Compound  Symmetry  System  Functional  Remark  Result  measured
Ti2Sn2S5Se3  Cm, #8  P atom occupying a S lattice site (PS) (site 3 of 4), substituted fraction x = 1/10  DFT-LDA  doubtful: it includes the strain energy of another functional's geometry  substitution energy 1.99 eV  -
ordered Rb0.8K0.2I  I4/mmm, #139  -  HSE  -  calculated smallest direct gap 4.792 eV  -
RbCdCO3F  P-6c2  -  M06-SX  -  calculated widest gap near the Fermi level 5.385 eV; calculated gap between filled and empty levels 5.385 eV  band gap = 5.05 eV (powder, 295 K, UV-vis diffuse reflectance)
BaAlGeF  P4/nmm, #129  (101)-oriented surface, slab thickness = 7.7 Å  HSE  -  calculated smallest direct gap 0.354 eV  -
ZrS  P4/nmm, #129  (100)-oriented surface, slab thickness = 8.9 Å  HSE  -  calculated band gap 0.00 eV  bulk ZrS (NaCl type, Fm-3m): band gap = 0 eV (a metal, no gap)
Ba2GeNAs  P21/m  -  HSE  -  shortest distance between two atoms 1.838 Å  -
La2Cu5Au  Amm2, #38  -  r²SCAN  -  bulk modulus 78 GPa  -
Ta3B4  Immm, #71  Cl atom occupying a B lattice site (ClB) (9-fold site), substituted fraction x = 1/20  GGA-PBEsol  -  substitution energy 5.96 eV  -